{"formula": "tetragonal ordered In0.75Ga0.25Sb", "sg": "I-42m", "xc": "MS-PBEl", "mean atomic volume [A^3/atom]": 34}
{"formula": "NiAs-type MgSe", "case": "+0.75% equibiaxial strain in (0001)", "xc": "HSE06", "mean atomic volume [A^3/atom]": 21}
{"formula": "TiSe", "sg": "P63/mmc", "case": "+1% uniaxial strain along [0001]", "xc": "rMS-RPBEl", "mean atomic volume [A^3/atom]": 17, "expt.": "unstrained TiSe (P63/mmc): volume = 17.06 Å³/atom (diffraction)"}
{"formula": "trigonal HfZr5C3N3", "sg": "P3m1", "xc": "r2SCAN-L", "mean atomic volume [A^3/atom]": 13}
{"formula": "cubic Mo3Ir", "sg": "Pm-3n", "xc": "HSE06", "mean atomic volume [A^3/atom]": 15}
{"formula": "tetragonal ordered Ba0.5Sr0.5Ca2LaNi", "sg": "I4/mmm", "xc": "PBEsol", "mean atomic volume [A^3/atom]": 35}
{"formula": "monoclinic ordered SnS0.5Te1.5", "sg": "Cm", "xc": "r2SCAN+D3(BJ)", "mean atomic volume [A^3/atom]": 37}
{"formula": "rhombohedral In2Se", "sg": "R-3m", "xc": "HSE06", "mean atomic volume [A^3/atom]": 28}
{"formula": "tetragonal Nb3W2Al", "sg": "P4/mmm", "xc": "BEEF-vdW", "mean atomic volume [A^3/atom]": 17}
{"formula": "monoclinic Sr6Bi3IBr2", "sg": "C2/m", "case": "+4.5% equibiaxial strain in (001)", "xc": "r2SCAN", "mean atomic volume [A^3/atom]": 41}
{"formula": "tetragonal RhCu3Al4", "sg": "P4/mmm", "xc": "HSE06", "mean atomic volume [A^3/atom]": 13}
{"formula": "tetragonal ZnTe", "sg": "I4/m", "xc": "vdW-DF3-opt2", "mean atomic volume [A^3/atom]": 34, "expt.": "ZnTe (F-43m): volume = 28.08 Å³/atom (diffraction)"}
{"formula": "NiAs-type PtSn", "sg": "P63/mmc", "xc": "MACE-MPA-0 (machine-learned potential)", "mean atomic volume [A^3/atom]": 21, "expt.": "volume = 19.91 Å³/atom (diffraction)"}
{"formula": "rhombohedral InGaNAs", "sg": "R3m", "xc": "r2SCAN", "mean atomic volume [A^3/atom]": 19}
{"formula": "tetragonal AgCd2InS4", "sg": "I-42m", "case": "-1.5% equibiaxial strain in (001)", "xc": "PET-OMat-S (machine-learned potential)", "mean atomic volume [A^3/atom]": 25}
{"formula": "Cu3Au-type TiIr3", "case": "10 GPa", "xc": "vdW-DF2", "mean atomic volume [A^3/atom]": 15, "expt.": "TiIr3 (Pm-3m) at ambient pressure: volume = 14.36 Å³/atom (diffraction)"}